[HISS] hafnium titanium carbide (HfTi5C3) (space group C2/m, monoclinic), neutral hafnium monovacancy, simulation box of 36 atoms: density of states within about 0.4 eV of the Fermi level = 0.433 states/eV per atom
[TM] CuTl2PbN6O12 (space group Fmmm), neutral Cu-on-Tl antisite, 44-atom cell: density of states within about 0.4 eV of the Fermi level = 0.138 states/eV per atom, net spin moment of the cell = 2 μB, largest spin moment on one atom = 0.470 μB
[DFT-r2SCAN] NpB2C (space group R-3m, rhombohedral): density of states within about 0.4 eV of the Fermi level = 0.530 states/eV per atom, spin polarisation near the Fermi level = 58.10 %, largest spin moment on one atom = 3.352 μB; vs measured: ordered moment 0.3 μB (for Np, 4 K, 237Np Mössbauer spectroscopy)
[SOGGA] indium(I) selenide (space group Cmcm, orthorhombic), (001)-oriented surface, film thickness 6.0 Å: density of states within about 0.2 eV of the Fermi level = 0.348 states/eV per atom
[MVS] TiNbPdZn (space group P4mm), (110) surface, 5.9 Å film: computed band gap = 0.00 eV
[rMS-RPBEl] intermetallic Ta2WMo8 (space group C2/m, monoclinic), (100)-oriented surface, film thickness 15.5 Å (remark: doubtful: it includes the strain energy of another functional's geometry): surface energy = 3.34 J/m2
[DFT-HSE06] silver indium antimonide (Ag6InSb) (space group Pmm2, orthorhombic): density of states within about 0.4 eV of the Fermi level = 0.228 states/eV per atom
[DFT-r2SCAN] intermetallic Co2Au10In3Sn (space group Cm, monoclinic) (remark: doubtful): volume = 17.9 Å³/atom
[MACE-MPA-0 (machine-learned potential)] yttrium manganese silicide (YMn2Si) (space group R3m, rhombohedral): lowest optical phonon at the zone centre (negative if imaginary) = 133.2 cm⁻¹
[DFT-r2SCAN] intermetallic PdAu3 (space group Pmm2, orthorhombic), neutral palladium monovacancy, simulation box of 32 atoms: mean outward shift of the defect site's first shell of neighbours = -0.030 Å, largest shift of a host atom = 0.044 Å
[DFT-HSE06] intermetallic Zr3Cr8Al (space group P3m1, trigonal): density of states within about 0.4 eV of the Fermi level = 0.717 states/eV per atom
[DFT-r2SCAN] intermetallic IrRh2Ni5 (space group I4/mmm, tetragonal), neutral iridium monovacancy, simulation box of 32 atoms: density of states within about 0.4 eV of the Fermi level = 1.152 states/eV per atom, spin polarisation near the Fermi level = -46.13 %, net spin moment of the cell = 25.74 μB, largest spin moment on one atom = 0.997 μB
[DFT-PBEsol] intermetallic Ba5AgZn4 (space group P4/mmm, tetragonal), (110)-oriented surface, film thickness 8.5 Å: density of states within about 0.2 eV of the Fermi level = 0.957 states/eV per atom
[DFT-HSE06] intermetallic IrIn (space group C2/m, monoclinic), (100)-oriented surface, film thickness 17.4 Å: computed band gap = 0.00 eV
[HSE06+D3(BJ)] 1T-titanium ditelluride (space group P-3m1, trigonal), substitutional chlorine impurity at the tellurium site, 1 out of 18: density of states within about 0.4 eV of the Fermi level = 0.302 states/eV per atom
[DFT-PBEsol] intermetallic YZnIn6 (space group P4/mmm, tetragonal), substitutional lead impurity at the indium site (site 1 of 2), 1 out of 24: density of states within about 0.4 eV of the Fermi level = 0.482 states/eV per atom